Within TPSSh, SnRhZrLi in F-43m, cubic is found to have a calculated band gap of 1.8 eV.
VTaSi in Imma, orthorhombic was studied in WC, where its calculated band gap equals 0.0 eV.
Within DD-PBE0, Zn₂Mg₂CdS₂Te₃ in Cm, monoclinic is found to have a calculated band gap of 2.2 eV.
Within GGA-PBEsol, BaZn2Si in R-3m (on the lattice of BaCu2Si) is found to have a calculated band gap of 0.0 eV.
Within TASK, Al₃P₂Sb in Imm2, orthorhombic is found to have a calculated band gap of 1.5 eV.
Within BEEF-vdW, MnSe₂ in P6₃/mmc, hexagonal (remark: not the ground state) is found to have a calculated band gap of 0.0 eV.
Within HISS, AuCo₃Ca₂ in R-3m, rhombohedral (+2% biaxial (10-10) strain at constant perpendicular cell length) is found to have a calculated band gap of 0.0 eV.
Within HSE, Al₂In₃N₂As₃ in R3m, rhombohedral is found to have a calculated band gap of 0.0 eV.
Within HSE, Mn₂DySi₂ in I4/mmm, tetragonal is found to have a calculated band gap of 0.0 eV.
Within SOGGA11, CuAgV₄C₂ in P-6m2, hexagonal is found to have a calculated band gap of 0.0 eV.
Within HISS, Al₂Ir₃Fe in P-3m1, trigonal is found to have a calculated band gap of 0.0 eV.
As measured, TiAl (P4/mmm) has a band gap of 0 eV (metallic, no gap). Within BEEF-vdW, TiAl in Cm is found to have a calculated band gap of 0.0 eV.
Within GW (G₀W₀@HSE06), Al₂Ga₃AsSb₄ in Imm2, orthorhombic (under uniaxial strain of +1.5% in the [010] direction) is found to have a calculated band gap of 1.0 eV.
Within GGA-PBEsol, RbPSe₃ in Immm, orthorhombic is found to have a calculated band gap of 0.6 eV.
Within rev-vdW-DF2, Ni₂W in Immm, orthorhombic (constrained to the WPt₂ lattice) is found to have a calculated band gap of 0.0 eV.
Within r2SCAN+D3(BJ), InBiO₂S in P4mm, tetragonal is found to have a calculated band gap of 2.2 eV.